Simulation summary

1. PdCaP2O6 (space group R3, #146): r2SCAN (remark: doubtful) hole eff. mass (directional harmonic avg.) 3.440 m₀
2. InPdSr (space group P-6m2, #187): BLYP DOS near E_F (about ±0.2 eV) 0.691 states/eV per atom, mean carrier speed at the Fermi energy 5.448 10⁵ m/s
3. Cd2MnS3 (space group P63mc): PET-OMat-S (machine-learned potential) (remark: not the ground state) elastic constant C44 13.89 GPa, polycrystalline Poisson's ratio ν (Hill average) 0.366, longitudinal acoustic velocity (polycrystalline average) 4.252 km s⁻¹, aggregate shear-wave velocity V_S 1.953 km s⁻¹, Debye temperature Θ_D from the average sound velocity 224.7 K
4. Ca4AsTe2Cl (space group I4/mmm, #139): PBEsol mean atomic volume 28.8 Å3/atom
5. cubic Sr2Si (space group Fm-3m), -1.6% biaxial strain in the (001) plane: LDA calculated direct gap E_g,dir 0.163 eV
6. Fe4Y3LaC4 (space group I4mm, #107): MACE-MPA-0 (machine-learned potential) K_0 91 GPa
7. InLiNa2Br2Cl4 (space group P1, #1), [100] axis strained uniaxially by -1.6%: PBEsol (remark: without LO-TO splitting) highest Γ-point phonon frequency 277 cm-1
8. AlZr2Si2 (space group Immm, #71): LDA DOS near E_F (about ±0.2 eV) 0.428 states/eV per atom
9. c-boron nitride, [111] axis strained uniaxially by +3.6%: SCAN strain energy 21.77 meV/atom, axial stress under uniaxial loading (tensile positive) 31.94 GPa
10. Hg3Se2Te (space group C2, #5): PBEsol (remark: without LO-TO splitting) highest Γ-point phonon frequency 212 cm-1
11. LuB2C2 (space group I4/mcm, #140): rev-vdW-DF2 mean atomic volume 9.7 Å3/atom [experiment: LuB2C2 (P4/mbm): volume 9.76 Å³/atom (diffraction)]
12. wurtzite AlN (space group P63mc), +1.5% shear strain between [1-100] and [11-20]: PET-OMat-S (machine-learned potential) strain energy 0.932 meV/atom, shear stress 1.871 GPa
13. Cu2BeCl4 (space group I-42m, #121): LDA hole eff. mass (directional harmonic avg.) 1.920 m₀
14. SnPbSSe (space group R3m, #160), at 1.5 GPa: HSE06 calculated direct gap E_g,dir 0.214 eV
15. CrSbF6 (space group R-3, #148), sheared by +3% between the [1-100] and [0001] axes: PET-OMat-S (machine-learned potential) (remark: without LO-TO splitting) highest Γ-point phonon frequency 541 cm-1
16. PtTiSnSe6 (space group R3, #146): rev-vdW-DF2 enthalpy of formation -0.55 eV atom⁻¹
17. In2SSe2 (space group Imm2, #44): PBEsol enthalpy of formation -0.49 eV atom⁻¹
18. SrCuTeF (space group P4/nmm), -2.4% uniaxial strain along [100]: PBEsol lowest q = 0 optical phonon frequency ν_opt (minus sign if imaginary) 11.48 cm-1, mean electronic dielectric constant ε_∞ 6.908, mean long-wavelength refractive index 2.628
19. Ga2NAs (space group P-4m2, #115), sheared by +3% between the [110] and [001] axes: HSE06 calculated direct gap E_g,dir 0.564 eV, strain energy 3.633 meV/atom, shear stress 2.354 GPa
20. ordered Sn0.75Ge0.25Se (space group Pm, #6), [010] axis strained uniaxially by -0.75%: r2SCAN+rVV10 mean atomic volume 26.4 Å3/atom
21. NiCuCoAl (space group Pmmm, #47): PBEsol polycrystalline Poisson's ratio ν (Hill average) 0.336, longitudinal acoustic velocity (polycrystalline average) 6.049 km s⁻¹, aggregate shear-wave velocity V_S 3.010 km s⁻¹, Debye temperature Θ_D from the average sound velocity 450.5 K
22. AlCo3V2 (space group P4/mmm, #123): PET-OMat-S (machine-learned potential) K_0 181 GPa
23. Li2CaGeSe2S2 (space group Fmm2): EV93 mean electronic dielectric constant ε_∞ 5.229, mean long-wavelength refractive index 2.287
24. AlLaTe2 (space group Pm, #6), [001] axis strained uniaxially by -3.6%: r2SCAN lowest q = 0 optical phonon frequency ν_opt (minus sign if imaginary) 76.31 cm-1